Simulation summary

When cubic AlAu2Hf (Fm-3m, no. 225) is calculated with SCAN, the formation energy is -0.74 eV per atom.
We ran r2SCAN+D3(BJ) on YScInGaN4 (Pm) and found that its formation energy is -1.00 eV per atom.
We ran MS-B86bl on cubic AgCu4Rh (F-43m, no. 216) and found that its formation energy is 0.12 eV per atom.
Experimentally, NbNi3 (Pmmn) has a formation enthalpy of -130 kJ/mol (give or take 0.049, by calorimetry). When cubic NbNi3 (Pm-3m, no. 221) is calculated with PET-OMat-S (machine-learned potential), the formation energy is -0.13 eV per atom.
We ran PET-OMat-S (machine-learned potential) on tetragonal AsMnV (P4/nmm, no. 129) and found that its formation energy is -0.28 eV per atom.
When tetragonal BaCuF4 (P4/mbm, no. 127) is calculated with SevenNet-l3i5 (machine-learned potential), the formation energy is -2.75 eV per atom.
We ran HSE on Cd3HgSTe3 (P3m1) and found that its formation energy is -0.53 eV per atom.
When tetragonal Ba2GeO6Zr (P4/mmm, no. 123) is calculated with r²SCAN, the formation energy is -2.96 eV per atom.
We ran DFT-LDA on tetragonal CuGa2Ti (P4/mmm, no. 123) and found that its formation energy is -0.44 eV per atom.
When tetragonal CaCeLaZn (I4/mmm, no. 139) is calculated with HSE (remark: doubtful: it relaxed to a cell whose proportions differ from the given one's by over 8%), the formation energy is -0.32 eV per atom.
When SrGaTaO5 (C2/c) is calculated with GGA-PBEsol, the formation energy is -2.75 eV per atom.
When monoclinic Hg3SSe2 (Cc, no. 9) is calculated with DFT-LDA, the formation energy is -0.22 eV per atom.
When tetragonal ordered Hf0.5Ti0.5Ag (P4mm, no. 99) is calculated with PET-MAD-S 1.6 (machine-learned potential), the formation energy is -0.07 eV per atom.
We ran DFT-LDA on ZnSn4SeTe4 (I4mm) and found that its formation energy is -0.21 eV per atom.
When hexagonal AsLa2Pd2Sn (P-6m2, no. 187) is calculated with PET-OMAD-S (machine-learned potential), the formation energy is -1.07 eV per atom.
When tetragonal Al2AuTi (P4/mmm, no. 123) is calculated with r2SCAN+rVV10 (remark: doubtful: it includes the strain energy of another functional's geometry), the formation energy is -0.55 eV per atom.
When hexagonal GaHf2N (P6_3/mmc, no. 194) is calculated with r²SCAN, the formation energy is -1.22 eV per atom.
We ran DFT-LDA on monoclinic thallium hafnium bromide (C2/m, no. 12) (remark: doubtful: it includes the strain energy of another functional's geometry) and found that its formation energy is -1.54 eV per atom.
When tetragonal ordered In0.5Ga0.125Al0.375As (P-4m2, no. 115) is calculated with PET-OMat-S (machine-learned potential), the formation energy is -0.32 eV per atom.
We ran r²SCAN on orthorhombic Ge2PdPt (Pmn2_1, no. 31) and found that its formation energy is -0.46 eV per atom.
We ran optB88-vdW on tetragonal AgCu2Ir (P4/mmm, no. 123) (remark: doubtful: it includes the strain energy of another functional's geometry) and found that its formation energy is 0.17 eV per atom.
When Fe2Pd (Cmmm) is calculated with DFT-LDA, the formation energy is 0.12 eV per atom.
We ran vdW-DF-cx on orthorhombic AlLa2Si2 (Immm, no. 71) and found that its formation energy is -0.69 eV per atom.
When HfZr5N6 (P-6m2) is calculated with HSE, the formation energy is -1.80 eV per atom.
When tetragonal AgCdSc2 (P4/mmm, no. 123) is calculated with GGA-PBEsol, the formation energy is -0.31 eV per atom.
We ran vdW-DF3-opt2 on YC8 (P6/mmm) and found that its formation energy is -0.04 eV per atom.
We ran HSE on tetragonal aluminum niobate (I4_1md, no. 109) and found that its formation energy is -2.87 eV per atom.
When orthorhombic CuMoRuW (Pmm2, no. 25) is calculated with DFT-LDA, the formation energy is 0.16 eV per atom.
We ran MS1 on hexagonal CHfNi (P-62m, no. 189) and found that its formation energy is -0.32 eV per atom.
When TiZn (Cmmm) is calculated with optB88-vdW, the formation energy is -0.20 eV per atom.
When tetragonal AuBaIn3 (I4mm, no. 107) is calculated with MS2 (remark: doubtful: it includes the strain energy of another functional's geometry), the formation energy is -0.54 eV per atom.
In experiments on MgCN2 (R-3m), the formation enthalpy is -60.3 kcal/mol, or -0.654 eV/atom (298 K). We ran HSE on MgCN2 (Pnma) (remark: doubtful: it includes the strain energy of another functional's geometry) and found that its formation energy is -0.61 eV per atom.